With HSE06+D3, we obtain for antimony trioxide [Fd-3m] a calculated E<sub>g</sub> (direct) of 4.28 eV, a crystallographic density D<sub>x</sub> of 5.86 g/cm³ and a formation energy with respect to competing phases of -18 meV atom⁻¹. As measured, it has a density of 5.5837 g/cm³ (senarmontite, cubic, 299 K, X-ray density). As measured, Sb2O3 (Pccn) has an optical gap of 3.32 eV (taking the transition as direct, at an unstated temperature, by diffuse reflectance, on a powder).
Calculations on alpha-tin monosulfide with hybrid DFT (HSE06) yield a calculated E<sub>g</sub> (direct) of 1.48 eV and a calculated SOC-corrected band gap of 1.17 eV. In the lab, SnS (Pnma) shows a smallest direct gap of 1.3 eV (orthorhombic, approximate) and a band gap of 1.1 eV.
Calculations on V5Cr [Cmmm] with r2SCAN, with independent particles yield an extinction coefficient k of the film at 365 nm of 3.79 and a film refractive index at 365 nm of 3.83.
With r2SCAN+rVV10, we obtain for Cd<sub>2</sub>MgTe<sub>3</sub> [Cc] a lattice thermal conductivity along the a axis at 300 K from the Boltzmann transport equation with r2SCAN of 3.59 W/(m·K), a lattice thermal conductivity along the b axis at 300 K (BTE, r2SCAN) of 3.25 W/(m·K), a c-axis lattice thermal conductivity at 300 K from the Boltzmann transport equation with r2SCAN of 3.55 W/(m·K), a phonon MFP at 50% of cumulative κ<sub>L</sub> at 300 K from the Boltzmann transport equation with r2SCAN of 170.4 nm, an isotopically pure average lattice thermal conductivity at 300 K (r2SCAN, BTE) of 3.46 W/(m·K) and a four-phonon contribution to the total scattering rate of heat-carrying phonons at 300 K (BTE, r2SCAN) of 26.2 %.
With Boltzmann equation in r2SCAN+rVV10, we obtain for Se<sub>3</sub>TeZn<sub>4</sub> [I-42m] (temperature: 300) an orientation-averaged phonon thermal conductivity at 300 K from r²SCAN Boltzmann transport calculations of 13.14 W/(m·K), a minimum over directions of the lattice thermal conductivity κ<sub>l</sub> at 300 K from r2SCAN Boltzmann transport of 12.96 W/(m·K), a ratio of largest to smallest principal lattice thermal conductivity at 300 K from the phonon Boltzmann equation at the r²SCAN level of 1.02 and a mean relative phonon linewidth at 300 K (dispersion-corrected r2SCAN) of 1.0 %.
Calculations on Mn3Al2Ge3O12 [Ia-3d] with harmonic phonons (r2SCAN+U, with PBEsol+U's Born charges) yield a softest zone-centre optic mode frequency (r²SCAN+U, negative when imaginary) of 95 1/cm, an average vibrational frequency from r2SCAN with a Hubbard U correction of 398 1/cm, a phonon zero-point energy E<sub>ZP</sub> from r2SCAN with a Hubbard U correction of 74.1 meV atom⁻¹, a maximum phonon frequency (r2SCAN+U) of 873 1/cm, an RMS displacement of O along one axis at 0 K (r2SCAN+U) of 0.0543 Å and an O mean force constant ⟨F⟩ from r2SCAN+U of 263 N/m.
With r2SCAN+rVV10, we obtain for Ge<sub>3</sub>Te<sub>4</sub> [R-3m] (NSP calculation) an E<sub>form</sub> of -0.03 eV/atom.
Calculations on AgAlCd<sub>2</sub>Te<sub>4</sub> [I-4] with DD-RSH-CAM with spin-orbit coupling yield a calculated energy band gap of 1.75 eV.
With r2SCAN+rVV10, we obtain for MgNa<sub>2</sub>SnTe<sub>4</sub> [C2] a total magnetic moment per atom of 0.00 μ_B/atom.
With hybrid DFT (HSE06), we obtain for PbAl2O(BO3)2 [R32] a BTE-calculated a-axis lattice thermal conductivity κ<sub>L</sub> at T = 300 K at the HSE06 level of 2.36 W/(m·K), a BTE-calculated LTC along the b axis at 300 K using HSE06 of 2.36 W/(m·K), a κ<sub>L</sub> along c at 300 K (HSE06, phonon BTE) of 1.50 W/(m·K), a Λ at κ<sub>cum</sub>/κ<sub>L</sub> = 0.5 (HSE06 phonon BTE, 300 K) of 3.0 nm, an isotopically pure mean κ<sub>L</sub> at 300 K (HSE06, BTE) of 2.08 W/(m·K) and a four-phonon scattering fraction for heat-carrying phonons at 300 K (BTE, HSE06) of 30.0 %.
Calculations on Sr2Zn3(PO4)2(TeO3)2 [P21/c] with r2SCANh, of the electrons alone, at long wavelengths yield a birefringence of 0.106 and a refractive index n of 1.790.
Calculations on Sr3TiO5 [Pmmn] with DFT (r2SCAN) yield a total magnetic moment per atom of 0.00 μ_B/atom.
Calculations on CdDyKTe<sub>3</sub> [Cmcm] with hybrid DFT (HSE06) (remark: 4f levels left out) yield a calculated energy band gap of 2.13 eV.
With strained cells' stresses (r2SCAN+rVV10), we obtain for SrCu2GeS4 [I-42m] an input longitudinal modulus for the AMSET calculation of 93 GPa.
With r2SCAN+rVV10, we obtain for the (010) surface of sillimanite (Al2SiO5) [Pnma] an ionization potential of 8.26 eV.
With DD-RSH-CAM with spin-orbit coupling, we obtain for lutetium carbodiimide [R32] a calculated DD-RSH-CAM minimum direct gap minus fundamental gap of 0.08 eV.
Calculations on NiO<sub>2</sub>Ra [Cmcm] with r2SCAN+U yield a shear modulus μ of 31 GPa and a Young's modulus of 82 GPa.
With DFT (r2SCAN), we obtain for MoO<sub>4</sub>Sn [I4<sub>1</sub>md] a maximum local magnetic moment of 1.13 μB, a magnetization of 0.33 T, a magnitude of the spin polarisation P at the Fermi energy of 100 % and an energetic preference for ferromagnetism over the lowest-lying alternative ordering of 17 meV per magnetic atom.
With DFT (r2SCAN), we obtain for Bi<sub>2</sub>Hg [P-3m1] a crystallographic density D<sub>x</sub> of 10.07 g/cm³, a formation energy with respect to competing phases of 54 meV atom⁻¹, a cohesive energy (E<sub>coh</sub>) of 1.61 eV/atom and a density of states at the Fermi level of 0.24 per eV per atom.
Calculations on Co<sub>2</sub>Ni [Pnma] with DFT (r2SCAN) yield a bulk modulus of 218 GPa.
With hybrid DFT (HSE06), we obtain for CaGeO<sub>5</sub>Sn [C2/c] a BTE-calculated a-axis lattice thermal conductivity κ<sub>L</sub> at T = 300 K at the HSE06 level of 2.10 W/(m·K), a BTE-calculated LTC along the b axis at 300 K using HSE06 of 1.78 W/(m·K), a κ<sub>L</sub> along c at 300 K (HSE06, phonon BTE) of 2.08 W/(m·K), a Λ at κ<sub>cum</sub>/κ<sub>L</sub> = 0.5 (HSE06 phonon BTE, 300 K) of 4.0 nm, an isotopically pure mean κ<sub>L</sub> at 300 K (HSE06, BTE) of 2.09 W/(m·K) and a four-phonon scattering fraction for heat-carrying phonons at 300 K (BTE, HSE06) of 21.1 %.
Calculations on CdCr<sub>2</sub>Te<sub>4</sub> [Fd-3m] with DFT (r2SCAN) yield a volume per atom of 28.4 Å³/atom.
Calculations on CuInMg<sub>2</sub>Se<sub>4</sub> [Cm] with DD-r2SCANH with spin-orbit coupling yield a lowest direct band-to-band transition energy minus band gap in DD-r2SCANH of 0.00 eV.
With DFT (r2SCAN), we obtain for HgMgP<sub>4</sub>Si<sub>2</sub> [I-4] (temperature: 900, carriers: holes, doping: 19) a ratio of the maximum p-type power factor along the best axis to the worst-axis power factor at the same carrier concentration (AMSET, 900 K) of 1.2, a maximum p-type thermoelectric figure of merit at 900 K (assumed κ<sub>L</sub>) of 1.55, a deformation potential E<sub>def</sub> of the valence band of 1.4 eV, an ε<sub>∞</sub> used in AMSET of 9.7, a static relative permittivity supplied to AMSET of 12.7 and an effective energy of the polar optical phonons of 34 meV.